DFT results

With PBE+D3(BJ), we obtain for GaAlAsSb in R3m (ε_biax = -1% in the (0001) plane) an average volume per atom of 25.8 A^3/atom.

With revTPSS, we obtain for PtGeSTe in R3m an average volume per atom of 19.8 A^3/atom.

With PBE, we obtain for PdPtGeSi in Pm an average volume per atom of 16.0 A^3/atom.

Calculations on FeCu3 in P4/mmm with PET-OMat-S (machine-learned potential) yield an average volume per atom of 11.8 A^3/atom.

Calculations on Co3Ni2Si10 in C2/m (ε_biax = -1.2% in the (001) plane) with GFN1-xTB (tight binding) yield an average volume per atom of 14.0 A^3/atom.

With PBE, we obtain for Zr2TaNbN4 in P2/m (external pressure of 8 GPa) an average volume per atom of 11.0 A^3/atom.

With revPBE+SOC, we obtain for cubic caesium lead bromide an average volume per atom of 45.1 A^3/atom. Measurements on it find a volume of 40.45 Å³/atom (diffraction).

Calculations on Zn3CdSnSiO8 in R3m with PBEsol yield an average volume per atom of 11.2 A^3/atom.

With GFN1-xTB (tight binding), we obtain for WMo3S8 in Pmm2 (ε_biax = -3% in the (010) plane) (remark: doubtful: it relaxed to a cell whose proportions differ from the given one's by over 8%) an average volume per atom of 16.7 A^3/atom.

Calculations on LaIrGe3 in I4mm (external pressure of 6 GPa) with r2SCAN yield an average volume per atom of 19.1 A^3/atom.

With PBEsol, we obtain for CsLiNb2S6 in R32 an average volume per atom of 21.2 A^3/atom.

With SevenNet-0 (machine-learned potential), we obtain for CsLiTe2 in P63/mmc (external pressure of 1.5 GPa) an average volume per atom of 36.6 A^3/atom.